compound & space group & system & theory & remark & atomic volume [Å^3/atom] & experimental value \\
\hline
Ta$_2$MoS$_2$Se$_4$ & P3m1, no. 156 & - & vdW-DF2 & - & 23.9 & - \\
La2PdCuO6 & R-3 & +2% biaxial strain in the (0001) plane & MACE-MPA-0 (machine-learned potential) & - & 12.8 & - \\
PtAg$_2$Au$_2$ & Cm, no. 8 & - & HSEsol & - & 16.4 & - \\
Zr$_4$TiAl$_3$ & Fmmm, no. 69 & - & DFT (r2SCAN) & - & 19.7 & - \\
Ti$_2$Ru$_2$CoCuAl$_2$ & I-4, no. 82 & - & MACE-MPA-0 (machine-learned potential) & - & 13.6 & - \\
TiNiCuAl & P-3m1, no. 164 & - & SevenNet-0 (machine-learned potential) & - & 13.8 & - \\
Co3Sb & Pm-3m & - & WC & - & 12.2 & - \\
W$_2$MoCo$_3$ & Pmm2, no. 25 & - & DFT (r2SCAN) & - & 13.0 & - \\
Y$_4$Al$_5$Zn & Amm2, no. 38 & +0.5% uniaxial strain along [100] & hybrid DFT (HSE06) & - & 22.4 & - \\
Ba$_2$PtPdGe$_4$ & Amm2, no. 38 & - & DFT-PBEsol & - & 22.7 & - \\
CuNbO3 & P21/c & -0.8% biaxial strain in the (100) plane & MACE-MPA-0 (machine-learned potential) & - & 11.6 & unstrained CuNbO3 (C2/m): volume 13.54 Å³/atom (diffraction) \\
HfCuIr2Co2Al2 & P-4m2 & -1.5% biaxial strain in the (001) plane & DFT-PBEsol & - & 13.1 & - \\
Ta$_3$TiC$_2$Ge$_2$ & P3m1, no. 156 & - & DFT (r2SCAN) & - & 13.9 & - \\
Ba$_6$SiGeO$_2$ & I-42m, no. 121 & +3% uniaxial strain along [110] & mBEEF & - & 31.5 & - \\
URh2Ge2 (uranium rhodium germanide) & P4/nmm, #129 & - & DFT (r2SCAN) & not the ground state; doubtful & 17.7 & - \\
VTl2F4 & I4/mmm & -1% biaxial strain in the (110) plane & DFT (r2SCAN) & - & 16.9 & - \\